{"compound": "InAl2Sb3", "space_group": "No. 156", "system": "(11-20) slab, 6.6 Å film", "method": "PW91", "ionization potential [eV]": 4.69}
{"compound": "MgCd3Te4", "space_group": "No. 160", "system": "(11-20) slab, 6.9 Å film", "method": "PET-OMat-S (machine-learned potential)", "surface energy [J/m²]": 0.24}
{"compound": "InGaAl2O6", "space_group": "No. 146", "method": "LDA", "remark": "doubtful", "hole mass (harmonic mean over directions) [m_e]": 1.599}
{"compound": "YGaSc2Al2N6", "space_group": "No. 5", "method": "LDA", "hole mass (harmonic mean over directions) [m_e]": 0.592}
{"compound": "GeSi2", "space_group": "No. 2", "method": "r2SCAN", "computed widest gap near the Fermi level [eV]": 0.698, "computed gap between filled and empty levels [eV]": 0.698}
{"compound": "Nb4Se7Te", "space_group": "No. 156", "system": "Sc at the Nb position (site 4 of 4), 1 in 12", "method": "PBE+D3(BJ)", "density of states within about 0.4 eV of the Fermi level [states/eV per atom]": 0.706}
{"compound": "B31 MnP", "lab value": "saturation moment per atom = 0.645 μB (0 K)", "method": "LDA", "net moment [μB per atom]": 0.62}
{"compound": "Ti2NbN3", "space_group": "I4/mmm", "system": "Ta substituting for Nb, 1 in 5", "method": "PBEsol", "lattice constant a [Å]": 3.025, "lattice constant c [Å]": 12.79, "mean distance from the doped site to its 6 nearest neighbours [Å]": 2.117, "change in volume per atom [%]": 0.062}
{"compound": "rock-salt ScN", "space_group": "No. 225", "system": "S at the N position, 1 in 16", "method": "MACE-MPA-0 (machine-learned potential)", "substitution energy [eV]": 0.78}
{"compound": "SnGe", "space_group": "F-43m", "system": "neutral Ge vacancy, 32-atom cell", "method": "PBEsol", "mean outward shift of the defect site's first shell of neighbours [Å]": -0.449, "largest shift of a host atom [Å]": 0.449}
{"compound": "MgSnN2", "space_group": "No. 156", "system": "(11-20) slab, 6.9 Å film", "lab value": "bulk MgSnN2 (alloy, Fm-3m): band gap = 2.3 eV", "method": "HSE03", "computed smallest direct gap [eV]": 1.149}
{"compound": "Ga3YN4", "space_group": "P-43m", "system": "Co substituting for Y, 1 in 4", "method": "rVV10", "remark": "doubtful: it includes the strain energy of another functional's geometry", "substitution energy [eV]": 3.87}
{"compound": "pyrite-type SiAs2", "space_group": "Pa-3", "system": "neutral Si interstitial, 24-atom cell", "method": "r2SCAN", "density of states within about 0.4 eV of the Fermi level [states/eV per atom]": 0.218}
{"compound": "tetragonal Mn2As", "space_group": "No. 129", "method": "r2SCAN", "remark": "doubtful: it includes the strain energy of another functional's geometry", "energy of formation [eV per atom]": -0.27}
{"compound": "Nb2Cr2CN", "space_group": "No. 11", "method": "PBEsol", "lattice constant a [Å]": 6.083, "lattice constant b [Å]": 3.035, "lattice constant c [Å]": 7.219, "density [g/cm³]": 7.869, "mean distance to the nearest neighbour [Å]": 2.041, "β of the conventional cell [°]": 90.03}
{"compound": "Y2HfO5", "space_group": "Cmcm", "system": "(001) surface, 16.3 Å film", "method": "HSE06@PBE", "ionization potential [eV]": 5.60}
{"compound": "Hf3Zr2N5", "space_group": "No. 166", "system": "neutral N vacancy (next to 6 Zr), 30-atom cell, from the pure elements", "method": "SevenNet-0 (machine-learned potential)", "defect formation energy [eV]": 2.97}
{"compound": "Si3GeO8", "space_group": "P3m1", "method": "SCAN", "remark": "doubtful: it includes the strain energy of another functional's geometry", "energy of mixing from SiO2 and GeO2 in the P63/mmc structure [meV/atom]": 15.23}
{"compound": "NbWTi2O8", "space_group": "Immm", "method": "r2SCAN", "density of states within about 0.4 eV of the Fermi level [states/eV per atom]": 0.506}
{"compound": "MgCo6Si2Ge4", "space_group": "No. 187", "method": "PBEsol", "density [g/cm³]": 7.533, "mean distance to the nearest neighbour [Å]": 2.385, "lattice constant a [Å]": 4.952, "lattice constant c [Å]": 7.521, "mean distance from Ge to its 6 nearest neighbours [Å]": 2.451, "mean distance from Si to its 6 nearest neighbours [Å]": 2.362}
{"compound": "corundum-type In2O3", "space_group": "No. 167", "system": "(0001) slab, 14.6 Å film", "lab value": "In2O3 (Ia-3): electron affinity = 4.5 eV", "method": "r2SCAN", "electron affinity [eV]": 4.85}
{"compound": "Ba2ZrTiO6", "space_group": "No. 225", "system": "neutral Ba vacancy, 40-atom cell, from the pure elements", "method": "PBEsol", "defect formation energy [eV]": 8.89}
{"compound": "α-GeSe", "space_group": "Pnma", "system": "sheet, 2 layers", "lab value": "GeSe (Pnma): smallest direct gap = 1.52 eV (nanostructure, 4 layers, diffuse reflectance)", "method": "HSE06@PBE", "computed smallest direct gap [eV]": 1.572}
{"compound": "PdPtSiGe", "space_group": "No. 26", "method": "PBE", "computed band gap [eV]": 0.00}
{"compound": "rock-salt TiN", "space_group": "No. 225", "system": "(001) slab, 19.1 Å film", "method": "PBE", "surface energy [J/m²]": 1.25}
{"compound": "InAlBi2", "space_group": "No. 38", "method": "PBEsol", "density of states within about 0.2 eV of the Fermi level [states/eV per atom]": 0.361, "mean Fermi velocity [10⁵ m/s]": 9.646}
{"compound": "Si4GeC3", "space_group": "P-43m", "system": "B substituting for Ge, 1 in 4", "method": "PBEsol", "remark": "doubtful", "density of states within about 0.4 eV of the Fermi level [states/eV per atom]": 0.171}
{"compound": "CdSiN2", "space_group": "No. 160", "system": "(11-20) slab, 7.9 Å film", "method": "PBE", "mean distance to the nearest neighbour [Å]": 1.833, "distance between the film's outermost nuclei [Å]": 7.375, "shortest distance between two atoms [Å]": 1.650}
{"compound": "Ga3NAs2", "space_group": "No. 44", "method": "MACE-MPA-0 (machine-learned potential)", "volume [Å³ per atom]": 19.3}
{"compound": "SnSiGe2", "space_group": "No. 6", "system": "Ga at the Si position (site 1 of 3), 1 in 6", "method": "PBE", "lattice constant a [Å]": 7.266, "lattice constant b [Å]": 4.153, "lattice constant c [Å]": 10.25, "mean distance from the doped site to its 4 nearest neighbours [Å]": 2.491, "change in volume per atom [%]": 0.475}
{"compound": "Ge2SSe", "space_group": "P21/m", "system": "sheet, 4 layers", "lab value": "bulk Ge2SSe (alloy, Pnma): smallest direct gap = 1.38 eV (polarised absorption and photoreflectance)", "method": "HSE06@PBE", "computed smallest direct gap [eV]": 1.749}
{"compound": "RbC8", "space_group": "No. 191", "system": "(10-10) slab, 8.5 Å film", "method": "PBE", "density of states within about 0.2 eV of the Fermi level [states/eV per atom]": 0.480}